First-principles data

At the WC level, NiAs-type ScTe (space group P63/mmc) (+2% biaxial strain in the (11-20) plane) shows a density of electronic states g(E) within roughly 0.2 eV on either side of the Fermi level of 0.892 states/eV per atom and a ⟨vF⟩ of 2.813 10⁵ m/s.

At the HSE06 hybrid DFT level, orthorhombic CuLuOS (space group #67) shows a formation enthalpy of -2.1 eV per atom.

At the SOGGA level, MgHfGa2 (space group P4/mmm) shows a Debye temperature from elastic wave velocities of 356.9 K.

At the r2SCAN meta-GGA level, corundum-type V2O3 (space group R-3c) (+0.8% uniaxial strain along [0001]) shows a density of electronic states g(E) within roughly 0.2 eV on either side of the Fermi level of 0.494 states/eV per atom, a spin polarisation of the electronic states near the Fermi level of 100 %, a maximum local spin moment of 1.660 μB, a strain-induced change in total energy of 0.397 meV/atom and a σ (uniaxial, tension positive) of 1.840 GPa. Experiment gives unstrained V2O3 (R-3c) an ordered moment of 1.2 μB (for V).

According to BEEF-vdW, Cs2AgCl7 (space group I4/mmm) has an electron effective mass m* of 0.70 m0.

At the DFT (PBEsol) level, Cu2CdGeS2Se2 (space group Fmm2) shows a Hill-averaged shear modulus GH of 26.47 GPa, an isotropic Young's modulus in the Voigt–Reuss–Hill (VRH) scheme of 70.80 GPa, a Hill-averaged Poisson ratio of 0.337, a longitudinal acoustic velocity (polycrystalline average) of 4.511 km s⁻¹ and a transverse sound velocity vt of the polycrystalline aggregate of 2.235 km s⁻¹.

At the RPA@r2SCAN level, tetragonal Sc₂Mg₂N₂SO (space group #139) shows a formation enthalpy of -2.0 eV per atom.

According to DFT (PBEsol), cubic AlAuTi (space group #216) (remark: doubtful) has a hole effective mass (harmonic mean over directions) of 1.850 m0.

At the MN15 level, tetragonal AlGaPSb (space group #115) (at 6 GPa) shows a calculated band-gap energy of 2.2 eV.

At the DFT (PBEsol) level, ferroelectric LiTaO3 (space group R3c) (at 5 GPa) shows a frequency of the lowest Γ-point optical mode (negative values denote imaginary frequencies) of 144.1 cm^-1, a directionally averaged lattice thermal conductivity κL at 300 K of 8.127 W/m-K, a lattice thermal conductivity perpendicular to the c axis at 300 K of 7.261 W/m-K, a lattice contribution to the c-axis thermal conductivity at 300 K of 9.859 W/m-K and a mean κ_lat of the monoisotopic crystal at T = 300 K of 8.144 W/m-K. In experiments on LiTaO3 (R3c) at ambient pressure, the thermal conductivity is 4.2 W/(m K) (single crystal).

According to WC, tetragonal Ru₃Sc₂Ta (space group #123) (at the lattice parameters of TaTi₂Ru₃) has a density of electronic states g(E) within roughly 0.2 eV on either side of the Fermi level of 0.289 states/eV per atom.

According to DFT (PBEsol), trigonal MoTi₄Nb (space group #156) has a bulk modulus K of 145 GPa.

According to r2SCAN+rVV10, BaGaInS4 (space group P4/nbm) has an electron effective mass m* of 0.42 m0.

At the r2SCAN meta-GGA level, hexagonal Nb₂HfN₃ (space group #187) shows a calculated band-gap energy of 0.0 eV.

According to rVV10, trigonal CdS (cadmium sulfide) (space group #154) has a formation enthalpy of -0.6 eV per atom. Experiment gives CdS (P63mc) a formation enthalpy of -161.9 kJ/mol (single crystal, 298 K).

At the HSE06 hybrid DFT level, rhombohedral Lu₄Ba₃O₉ (space group #155) shows a calculated direct gap Eg,dir of 4.701 eV. As measured, Lu4Ba3O9 (R3) has a band gap of 5.64 eV (powder, diffuse reflectance).

At the BEEF-vdW level, NbMoSi (space group P-62m) shows a density of electronic states g(E) within roughly 0.2 eV on either side of the Fermi level of 0.401 states/eV per atom.

According to rVV10, monoclinic C₂MgN₂S₂ (space group #14) (remark: without LO-TO splitting) has a highest Γ-point phonon frequency of 2101 cm^-1.

At the PBEsol+D3(BJ) level, titanite-type CaGe2O5 (space group C2/c) (+2% biaxial strain in the (001) plane) shows a calculated band-gap energy of 2.4 eV.

At the HSE12 level, orthorhombic CoYLa (space group #71) (uniaxial [100] strain of +1.6%) shows a frequency of the lowest Γ-point optical mode (negative values denote imaginary frequencies) of 38.39 cm^-1.

According to DD-r2SCANH, monoclinic CO₂ (carbon dioxide) (space group #5) (under biaxial strain of -1% in the (001) plane) has a calculated band-gap energy of 12.5 eV.

According to DD-RSH-CAM, orthorhombic Tl₃IBr₂ (space group #71) has a calculated direct gap Eg,dir of 3.208 eV.

At the r2SCAN meta-GGA level, EuGe2-type calcium disilicide (space group #164) shows a Debye temperature from elastic wave velocities of 475.2 K.

According to r2SCAN meta-GGA, BeAl2Te3Se (space group P1) (+3% uniaxial strain along [100]) has a frequency of the lowest Γ-point optical mode (negative values denote imaginary frequencies) of 77.90 cm^-1, an average high-frequency dielectric constant of 6.730 and a directionally averaged long-wavelength refractive index of 2.594.